Calculated properties

compound  symmetry  system  functional  remark  result  experimental value
SnSSe  P3m1  sheet, 3 layers  DFT (LDA)  -  cleavage energy 0.19 J m-2  -
rutile GeO2  P42/mnm  Ag substituting for Ge, 1 in 8  DFT-PBE  -  cell length a 4.561 Å; c lattice constant 2.927 Å; doped-site bond distance d_avg, averaged over the 6 nearest neighbours 2.043 Å; ΔV/V (per-atom volumes) 4.054 %  -
cubic Ge₃N₄ (trigermanium tetranitride)  I-43d  neutral germanium monovacancy (V(Ge)), 28-atom cell, N-rich  MACE-MPA-0 (machine-learned potential)  -  formation energy 7.72 eV  -
trigonal Cd₃MgZn₂O₆(10-10) surface  P31m  10.1 Å film  DFT-r2SCAN  -  E_surf 0.81 J m-2  -
MgZnO2  P3m1  neutral O vacancy (next to 1 Mg and 3 Zn), 36-atom cell, from the pure elements  AM05  doubtful: it includes the strain energy of another functional's geometry  formation energy 4.63 eV  -
SnSi3C4  P3m1  (11-20) surface, 8.0 Å film  PBEsol+D3(BJ)  -  ionization potential (IP) 5.02 eV  -
rhombohedral CoPd  R-3m  -  DFT-PBEsol  -  near-Fermi-level density of states (DOS, window half-width ≈ 0.2 eV) 1.104 states/eV per atom; average Fermi velocity 3.530 10⁵ m/s; spin polarisation of the electronic states near the Fermi level -74.33 %; maximum spin magnetic moment on a single atom 1.890 Bohr magnetons  CoPd (alloy, Fm-3m): ordered moment 2 μB (for Co, neutron diffuse scattering)
monoclinic Bi₂Sb₂S₃Te₃  C2/m  isolated sheet, 2 layers  optB88-vdW  -  electron band mass 0.12 m₀  -